Q: What does MACE-MPA-0 (machine-learned potential) give for WSi (tungsten silicide) (P2_13, no. 198) (remark: without LO-TO splitting)?
A: The top optical phonon is 399 cm-1.

Q: What does HSE12s give for the Ti-Cr compound Ti5Cr (Cmmm, no. 65) (remark: without LO-TO splitting)?
A: The top optical phonon is 322 cm-1.

Task: estimate the PET-OMat-S (machine-learned potential) result for the Pd-Pt-Ag compound PdPt3Ag (C2/c, no. 15) (remark: without LO-TO splitting).
Answer: top optical phonon 200 cm-1

Task: estimate the DFT-PBEsol result for weberite-type TaY3O7 (C222_1, no. 20) (remark: without LO-TO splitting).
Answer: top optical phonon 880 cm-1

Q: What does DFT-PBEsol give for Sr6AgN (strontium silver nitride) (C2/m, no. 12) (remark: without LO-TO splitting)?
A: The top optical phonon is 259 cm-1.

Q: What does DFT-PBEsol give for AlGa2NAs2 (I-4m2, no. 119) (P = 5 GPa) (remark: without LO-TO splitting)?
A: The top optical phonon is 479 cm-1.

Task: estimate the rVV10 result for ZnPb3O4 (zinc lead oxide) (Pmm2, no. 25) (at the lattice parameters of ZnSn3O4) (remark: without LO-TO splitting).
Answer: top optical phonon 576 cm-1

Q: What does DFT-PBEsol give for ScNb2Si (scandium niobium silicide) (P4/mmm, no. 123) (at the lattice parameters of ScNb2Al) (remark: without LO-TO splitting)?
A: The top optical phonon is 317 cm-1.

Task: estimate the DFT-r2SCAN result for Ga5NAs4 (I-4m2) (remark: without LO-TO splitting).
Answer: top optical phonon 431 cm-1

Task: estimate the DFT-PBEsol result for TiVIr2O8 (Immm) (remark: without LO-TO splitting).
Answer: top optical phonon 743 cm-1

Task: estimate the DFT-PBEsol result for alpha-SrSiO3 (under biaxial strain of -0.8% in the (100) plane) (remark: without LO-TO splitting).
Answer: top optical phonon 1129 cm-1

Task: estimate the vdW-DF2 result for Li5VO5 (lithium vanadium oxide) (C2/m, no. 12) (remark: without LO-TO splitting).
Answer: top optical phonon 655 cm-1

Task: estimate the DFT-PBEsol result for CaPtSn2Si (calcium platinum tin silicide) (I4mm, no. 107) (remark: without LO-TO splitting).
Answer: top optical phonon 390 cm-1

In experiments on unstrained SiC (3-layer polytype, F-43m), the highest zone-centre phonon is 795 cm⁻¹ (Raman).
Q: What does DFT-r2SCAN give for 21R-SiC (ε_[1-100] = +2.4%, uniaxial) (remark: without LO-TO splitting)?
A: The top optical phonon is 952 cm-1.

Q: What does MACE-MPA-0+D3(BJ) (machine-learned potential) give for La6IrO12 (lanthanum iridium oxide) (R-3, no. 148) (ε_[0001] = +1.6%, uniaxial) (remark: without LO-TO splitting)?
A: The top optical phonon is 580 cm-1.

Q: What does r²SCAN+D4 give for Cs2SeI4 (I4/mmm, no. 139) (under biaxial strain of -3% in the (001) plane) (remark: without LO-TO splitting)?
A: The top optical phonon is 143 cm-1.